Calculated properties

Task: estimate the SevenNet-l3i5+D3(BJ) (machine-learned potential) result for defect chalcopyrite CdGa2Se4 (I-4).
Answer: volume 25.6 Å³/atom
In the lab, it shows a volume of 25.28 Å³/atom (diffraction).

Task: estimate the SevenNet-0 (machine-learned potential) result for ordered Sc0.5Al0.5N (P3m1, trigonal).
Answer: volume 12.5 Å³/atom

Q: What does MEAM (force field) give for MnFe2Ni3 (Pmmm) (-3.6% biaxial strain in the (100) plane)?
A: The volume is 11.1 Å³/atom.

Q: What does PET-OMat-S (machine-learned potential) give for yttrium orthoaluminate (Pnma, orthorhombic) (under uniaxial strain of -1% in the [001] direction)?
A: The volume is 10.4 Å³/atom.
Experimentally, unstrained YAlO3 (P63/mmc) has a volume of 12.34 Å³/atom (diffraction).

Task: estimate the PBEsol result for A7 antimony ((0001)-plane biaxial strain: +2.4%).
Answer: volume 30.5 Å³/atom
When unstrained Sb (R-3m) is measured, the volume is 30.14 Å³/atom (diffraction).

Task: estimate the LDA result for Ta4GeC3 (P-43m).
Answer: volume 15.6 Å³/atom

Q: What does MACE-MPA-0+D3(BJ) (machine-learned potential) give for GaAlAsSb (P3m1) (-1% biaxial strain in the (0001) plane)?
A: The volume is 25.2 Å³/atom.

Q: What does rev-vdW-DF2 give for Hf2AlC MAX phase (P63/mmc, hexagonal)?
A: The volume is 16.4 Å³/atom.

Q: What does rev-vdW-DF2 give for ordered ZrS0.5Te1.5 (P-3m1, trigonal)?
A: The volume is 28.1 Å³/atom.

Task: estimate the PET-MAD-S 1.6 (machine-learned potential) result for ordered Si0.5Sn0.5 (R3m, rhombohedral).
Answer: volume 27.2 Å³/atom

Task: estimate the optB88-vdW result for bismuth telluride (R-3m, rhombohedral) (at a pressure of 4.5 GPa).
Answer: volume 32.2 Å³/atom
Experimentally, Bi2Te3 (R-3m) at ambient pressure has a volume of 33.87 Å³/atom (diffraction).

Task: estimate the PBE+D3(BJ) result for InSbTe3 (Cm, monoclinic) (at a pressure of 1 GPa).
Answer: volume 29.8 Å³/atom

Task: estimate the PBE result for InH2F (P4/mmm, tetragonal).
Answer: volume 15.9 Å³/atom

Task: estimate the PET-MAD-S 1.6 (machine-learned potential) result for ordered In0.75Ga1.25NAs (P3m1, trigonal) (under uniaxial strain of -1.5% in the [1-100] direction).
Answer: volume 18.2 Å³/atom

Q: What does PET-OMat-S (machine-learned potential) give for niobium nitride (I41md, tetragonal) ((100)-plane biaxial strain: -1%)?
A: The volume is 11.0 Å³/atom.
When unstrained NbN (Fm-3m) is measured, the volume is 10.47 Å³/atom (diffraction).

Q: What does PBE give for Sn3As4 (P63/m, hexagonal)?
A: The volume is 33.7 Å³/atom.